Computed values

Cs2MgClI3 in Immm
functional: PET-OMat-S (machine-learned potential)
remark: without LO-TO splitting
ω_max(Γ): 173 cm⁻¹

GaCoF6 in R-3
functional: DFT (LDA)
net magnetic moment μ: 0.5 μB/atom

C18H8N4O2 in C2/m
functional: rVV10
remark: doubtful
me*: 1.32 m_0

NbCo3 in I4/mmm, pressure: 3 GPa
functional: MACE-MPA-0 (machine-learned potential)
atomic volume: 12 Å^3/atom

Sr2Cu3O5 in Cmmm, -1% biaxial strain in the (010) plane
functional: MACE-MPA-0 (machine-learned potential)
strain energy per atom: 1.379 meV per atom
average in-plane normal stress (+ tensile, − compressive): -1.655 GPa

In2Sn2O5 in P-3m1
functional: r²SCANh
calculated band gap Eg: 0.7 eV

HfNi4S4 in I-42m
functional: hybrid DFT (HSE06)
calculated band gap Eg: 0.0 eV

Li2CdSnS4 in I-42m
functional: r²SCANh
calculated band gap Eg: 3.1 eV
lab value: Li2CdSnS4 (Pmn21): optical gap = 3.26 eV (diffuse-reflectance spectroscopy)

Ag2Sn5 in C2/m
functional: WC
calculated band gap Eg: 0.0 eV

Ga2Al4AsP5 in P3m1
functional: hybrid DFT (HSE06)
formation energy: -0.6 eV atom⁻¹

α′-Ag3In in Pm-3m, -1.2% uniaxial strain along [110]
functional: DFT (r2SCAN)
mass per unit volume: 9.934 g/cm3
mean nearest-neighbour distance: 2.926 Å
d_min(Ag–first shell): 2.926 Å
distance from Ag to its farthest first-shell neighbor: 2.971 Å
average transverse strain: 0.511 %

KInP2S7 in C2, pressure: 2 GPa
functional: PET-OMat-S (machine-learned potential)
atomic volume: 24 Å^3/atom
lab value: KInP2S7 (C2) at ambient pressure: volume = 24.74 Å³/atom (diffraction)

TaMoCo5Ni in P4/mmm
functional: PBEsol+DMFT
maximum dynamically screened moment of a d shell in the paramagnetic state: 0.225 μ_B
max. instantaneous d moment: 1.761 μ_B
effective mass enhancement: 1.503

La2CoAg in P2_1/m
functional: MS-PBEl
remark: doubtful: it includes the strain energy of another functional's geometry
formation energy: -0.2 eV atom⁻¹

ReNiSn in P-43m
functional: DFT (r2SCAN)
net magnetic moment μ: 0.3 μB/atom

InTe in C2/m
functional: r²SCAN+D3(BJ)
me*: 0.16 m_0
lab value: InTe (tetragonal, I4/mcm): electron mass = 0.09 m_e

YGe2 in P6/mmm
functional: hybrid DFT (HSE06)
remark: doubtful: it includes the strain energy of another functional's geometry
formation energy: -0.5 eV atom⁻¹

SrMnZnP in P4/nmm
functional: EV93
DOS within ~0.2 eV of EF: 0.565 states/eV per atom
spin polarization near EF: -14.46 %
largest local spin magnetic moment μ_spin: 1.794 μ_B

Ba2TiSnO6 in Fm-3m, under biaxial strain of -2.25% in the (001) plane
functional: DFT (PBEsol)
remark: without LO-TO splitting
ω_max(Γ): 799 cm⁻¹

CrVNbN3 in I4mm, keeping the CrTiNbN3 lattice
functional: hybrid DFT (HSE06)
remark: doubtful
net magnetic moment μ: 0.2 μB/atom

CsAg2CdF5 in Immm
functional: HLE17
remark: doubtful
harmonic average of the effective mass of holes over crystal directions: 3.157 m_0

C11H15AgCl2N2O2 in P1
functional: DFT (PBEsol)
remark: doubtful: it includes the strain energy of another functional's geometry
formation energy: -0.2 eV atom⁻¹

Pt3Ni4Ge4 in P3m1
functional: SOGGA
DOS within ~0.4 eV of EF: 0.453 states/eV per atom

Cr3Al4In4 in Cm
functional: DFT (PBEsol)
remark: not the ground state
atomic volume: 17 Å^3/atom

RuWMoO8 in Cm, under biaxial strain of +0.75% in the (100) plane
functional: DFT (PBEsol)
atomic volume: 13 Å^3/atom

UNiSn5 in P4/mmm
functional: hybrid DFT (HSE06)
remark: doubtful: it includes the strain energy of another functional's geometry
formation energy: -0.2 eV atom⁻¹

Rb2Se5 in C2/m
functional: MGGAC
remark: doubtful
harmonic average of the effective mass of holes over crystal directions: 0.649 m_0

PdCuSn6 in P-1
functional: PET-OMat-S (machine-learned potential)
formation energy: -0.1 eV atom⁻¹

MgMn3SSe3 in P3m1, keeping the MgZn3SSe3 lattice
functional: WC
net magnetic moment μ: 1.8 μB/atom

Ti5Pb in Cmmm
functional: DFT (r2SCAN)
mass per unit volume: 6.786 g/cm3
mean nearest-neighbour distance: 2.852 Å
unit cell dimension a: 4.097 Å
b-axis lattice constant: 13.23 Å
lattice parameter c: 4.033 Å
⟨d⟩ from the Pb site to its 12 NNs: 3.008 Å

RhPtAgAl in F-43m, pressure: 5 GPa
functional: r²SCAN+SOC
atomic volume: 15 Å^3/atom

purple gold (AuAl2), uniaxial [110] strain of +2%
functional: r²SCAN+D3(BJ)
calculated band gap Eg: 0.0 eV
lab value: unstrained AuAl2 (Fm-3m): band gap = 0 eV (a metal, no gap)